{"formula": "Cu4Ni2SiGeO10", "sg": "Cm", "case": "+2.25% uniaxial strain along [001], other dimensions held", "xc": "r²SCAN", "calculated band gap E_g [eV]": 0.5}
{"formula": "Co₂Fe₂Ni₃", "sg": "Cm", "xc": "HISS", "total magnetic moment per atom [μB per atom]": 1.8}
{"formula": "Co₂PtCu₂", "sg": "R3̄m", "xc": "r2SCAN-L", "remark": "doubtful: it includes the strain energy of another functional's geometry", "E_form [eV per atom]": 0.1}
{"formula": "thiophosphoryl fluoride", "sg": "Pmn2₁", "case": "at p = 6 GPa", "xc": "vdW-DF-cx", "electron band mass [m_0]": 1.19}
{"formula": "Pt₄NiCu₃", "sg": "P4/mmm", "case": "under uniaxial strain of +1.5% in the [100] direction", "xc": "r²SCAN", "total magnetic moment per atom [μB per atom]": 0.2}
{"formula": "Rb₂AgCrI₆", "sg": "P3̄m1", "case": "alternating spin-up and spin-down (101̄1) planes", "xc": "r²SCAN", "volumetric mass density [g/cc]": 4.482, "nearest-neighbor distance averaged over all atoms [Å]": 3.020}
{"formula": "AgZnCdTlS₄", "sg": "Aem2", "xc": "HSE", "E_form [eV per atom]": -0.5}
{"formula": "MoW₂Ge", "sg": "Ama2", "xc": "r²SCAN", "electronic DOS in a window of about ±0.2 eV centered on the Fermi energy [states/eV per atom]": 0.455}
{"formula": "TiV4Cr", "sg": "F-43m", "xc": "GGA-PBEsol", "lowest ω_opt(Γ) (< 0 if imaginary) [1/cm]": 156.8}
{"formula": "tantalum phosphide", "sg": "I4₁md", "case": "(100) biaxial strain, ε_∥ = +3%, ε_⊥ = 0", "xc": "HSE", "calculated band gap E_g [eV]": 0.0, "experiment": "unstrained TaP (I41md): band gap = 0 eV (metallic, no gap)"}
{"formula": "Ba₂RuZnO₆", "sg": "Fm3̄m", "xc": "r²SCAN", "remark": "not the ground state", "electronic DOS in a window of about ±0.2 eV centered on the Fermi energy [states/eV per atom]": 0.503, "near-E_F spin polarization [%]": 100, "G_Hill [GPa]": 61.51, "aggregate Young's modulus Y (VRH) [GPa]": 161.1, "largest atomic spin magnetic moment [μ_B]": 1.189, "Poisson's ratio from the Hill-averaged bulk and shear moduli": 0.309}
{"formula": "In₂B₃N₄As", "sg": "Imm2", "xc": "HSE06+D3(BJ)", "calculated band gap E_g [eV]": 0.0}
{"formula": "alpha-yttrium disilicate", "case": "under uniaxial strain of -0.5% in the [001] direction", "xc": "r²SCAN", "length of lattice vector a [Å]": 6.620, "b [Å]": 6.642, "c [Å]": 11.97, "volumetric mass density [g/cc]": 4.381, "nearest-neighbor distance averaged over all atoms [Å]": 1.732, "shortest center-to-vertex distance in the Y coordination polyhedron [Å]": 2.185, "experiment": "Y2Si2O7 (P-1): a = 6.586, b = 6.629, c = 12.027 Å (X-ray powder diffraction, on the paper's own axes); unstrained Y2Si2O7 (α, P-1): density = 4.18 g/cm³ (theoretical (X-ray) density)"}
{"formula": "Cs2SiH6", "sg": "Fm-3m", "case": "-2% uniaxial strain along [001]", "xc": "DFT-LDA", "direction-averaged hole mass m_h (harmonic mean) [m_0]": 1.460, "strain energy per atom [meV/atom]": 0.528, "σ (uniaxial, tension positive) [GPa]": -0.485}
{"formula": "MgCd3Zn2S6", "sg": "Cm", "xc": "HSE", "calculated band gap E_g [eV]": 2.7}
{"formula": "LiCr₂IO₆", "sg": "R3", "xc": "PBEsol+DMFT", "largest paramagnetic-state d-shell local moment at long times [μ_B]": 2.909, "largest instantaneous d-shell magnetic moment [μ_B]": 3.046}
{"formula": "Hf₂FeCo", "sg": "P4/mmm", "xc": "DFT-LDA", "total magnetic moment per atom [μB per atom]": 0.1}
{"formula": "YCrRh₆", "sg": "P4/mmm", "xc": "GGA-PBEsol", "bulk modulus B_0 [GPa]": 223}
{"formula": "K₄Na₂SbBi", "sg": "P6̄m2", "xc": "mTASK", "calculated band gap E_g [eV]": 2.6}
{"formula": "HgAsSb", "sg": "P3m1", "case": "+2% (0001) biaxial strain", "xc": "HSE", "calculated band gap E_g [eV]": 0.0}
{"formula": "Co₃Pt₃Cu", "sg": "Cm", "xc": "HISS", "electronic DOS in a window of about ±0.2 eV centered on the Fermi energy [states/eV per atom]": 0.283, "near-E_F spin polarization [%]": -18.31, "largest atomic spin magnetic moment [μ_B]": 2.349}
{"formula": "TiRu₄In", "sg": "F4̄3m", "xc": "GGA-PBEsol", "lowest ω_opt(Γ) (< 0 if imaginary) [1/cm]": -27.73}
{"formula": "Sn3PtS6Se2", "sg": "P3m1", "xc": "r2SCAN+D3(BJ)", "E_form [eV per atom]": -0.5}
{"formula": "LiTlTiF₆", "sg": "P312", "case": "+3% (0001) biaxial strain", "xc": "DFT-LDA", "calculated min. direct gap [eV]": 3.709}